Simulation summary

GFN1-xTB (tight binding) gives zinc-blende BeSe (space group F-43m) (-3.6% uniaxial strain along [111], other dimensions held) an energy relative to the unstrained cell of 14.98 meV/atom and a uniaxial stress, positive in tension of -8.063 GPa.
PBE+U gives MgPdMnO4 (space group Imma) a formation energy of -1.89 eV/atom.
PET-OMat-S (machine-learned potential) gives CaZrIr6Si4 (space group P6/mmm) a volume of 16.2 Å³/atom.
MACE-MPA-0 (machine-learned potential) gives B2 ScPt (space group Pm-3m) a volume of 17.9 Å³/atom. As measured, it has a volume of 17.48 Å³/atom (diffraction).
GW (G₀W₀@PBE) gives sodium lithium chloride (NaLiCl2) (space group P4/mmm) a theoretical smallest direct gap of 8.241 eV.
rigid-ion Morse (force field) predicts that Al2O3 (aluminum(III) oxide) (space group R-3) has a volume of 8.6 Å³/atom. Experimentally, Al2O3 (R-3c) has a volume of 8.50 Å³/atom (diffraction).
vdW-DF-cx predicts that indium gallium oxide (In3GaO6) (space group R3) has an electron effective mass of 0.15 m_e.
PBEsol predicts that Ti3AlC (space group Pm-3m) has a formation energy of -0.64 eV/atom.
PBE+D3(BJ) gives SeTeZr (space group P-6m2) (ε_[11-20] = -1%, uniaxial) (remark: doubtful) a density of states within about 0.2 eV of the Fermi level of 0.425 states/eV per atom.
HSE06@PBE predicts that Mg2SnGeN4 (space group Pc) has a theoretical smallest direct gap of 2.814 eV.
GW (G₀W₀@PBE) predicts that Zn4Se3Te (space group P3m1) has a theoretical band gap of 1.41 eV.
PET-OMat-S (machine-learned potential) predicts that Mg4S5Se3Zn4 (space group R3m) has a formation energy of -1.04 eV/atom.
TASK predicts that tungsten molybdenum selenide (W3MoSe8) (space group P-6m2) has a theoretical band gap of 1.12 eV.
rigid-ion Morse (force field) gives NiO (nickelous oxide) (space group Fm-3m) ((110)-plane biaxial strain: -3%, cell clamped out of plane) an energy relative to the unstrained cell of 26.45 meV/atom and a mean in-plane stress, positive in tension of -16.65 GPa.
PBE predicts that omeiite (As2Os) (space group Pnnm) ((010) in-plane biaxial strain of +0.5%) has a theoretical smallest direct gap of 0.870 eV.
LDA gives SnTe (stannous telluride) (space group R-3m) (at the lattice parameters of GeTe) (remark: doubtful) a density of states within about 0.2 eV of the Fermi level of 0.124 states/eV per atom.
r2SCAN+rVV10 gives NiPSe3 (nickel phosphorus triselenide) (space group R3) ((0001) in-plane biaxial strain of -0.75%) a theoretical smallest direct gap of 1.246 eV. Experiment gives unstrained NiPSe3 (C2/m) an optical gap of 1.2 eV.
r²SCAN predicts that HfZrO4 (hafnium zirconate) (space group Pc) (ε_[100] = +0.5%, uniaxial) has a theoretical band gap of 4.33 eV.
r²SCAN gives chromium rhenium sulfide (CrReS6) (space group P4/m) (pressure: 5 GPa) a volume of 18.6 Å³/atom.
PBE gives ruthenium cobalt nickel silicide (RuCo2NiSi8) (space group Cm) a density of states within about 0.4 eV of the Fermi level of 0.354 states/eV per atom.
r²SCAN gives strontium calcium hafnium oxide (Sr2CaHf3O9) (space group P4/mmm) (pressure: 4.5 GPa) a theoretical smallest direct gap of 4.677 eV.
PBE gives Sr2TaSnO6 (space group P4/mmm) a density of 6.636 g/cm³, a mean distance to the nearest neighbour of 2.201 Å, a lattice constant a of 4.135 Å, a lattice constant c of 8.358 Å and a mean distance from the Ta site to its 6 nearest neighbours of 2.033 Å.
r²SCAN predicts that the Na-Au compound Na3Au (space group Fm-3m) has a volume of 23.9 Å³/atom.
PBEsol predicts that barium strontium hafnium oxide (Ba2SrHf3O9) (space group Cmmm) has a density of 8.189 g/cm³, a mean distance to the nearest neighbour of 2.230 Å, a lattice constant a of 5.842 Å, a lattice constant b of 17.51 Å, a lattice constant c of 4.129 Å and a mean distance from the Hf site to its 6 nearest neighbours of 2.065 Å.
LDA predicts that ScTiH4 (space group R-3m) (remark: doubtful: it includes the strain energy of another functional's geometry) has a formation energy of -0.77 eV/atom.
PET-OMat-S (machine-learned potential) predicts that copper zinc titanium sulfide (Cu2ZnTiS4) (space group I-4) has a lowest optical phonon at the zone centre (negative if imaginary) of 72.72 cm⁻¹.
PBEsol gives PtAgCuAl (space group Pmmm) (+2.4% uniaxial strain along [001]) a density of states within about 0.2 eV of the Fermi level of 0.372 states/eV per atom.
PET-OMat-S (machine-learned potential) gives P8Si3Sn3 (space group P-6) a shear modulus (Hill average) of 19.88 GPa, a Young's modulus (Hill average) of 52.58 GPa, an elastic constant C11 of 72.96 GPa, an elastic constant C12 of 42.93 GPa, an elastic constant C13 of 31.99 GPa and an elastic constant C33 of 84.52 GPa.
rVV10 predicts that HfZr3O8 (space group I-42m) has an electron effective mass of 0.82 m_e.
PBE gives ScSbGe2Te2 (space group P4mm) (-0.5% biaxial strain in the (001) plane) (remark: doubtful) a density of states within about 0.2 eV of the Fermi level of 0.470 states/eV per atom.
LAK predicts that Sn2Si3CGe4 (space group R3m) has a volume of 22.6 Å³/atom.
optB88-vdW gives BiGe2Sb3Te8 (space group C222) a formation energy of 0.00 eV/atom.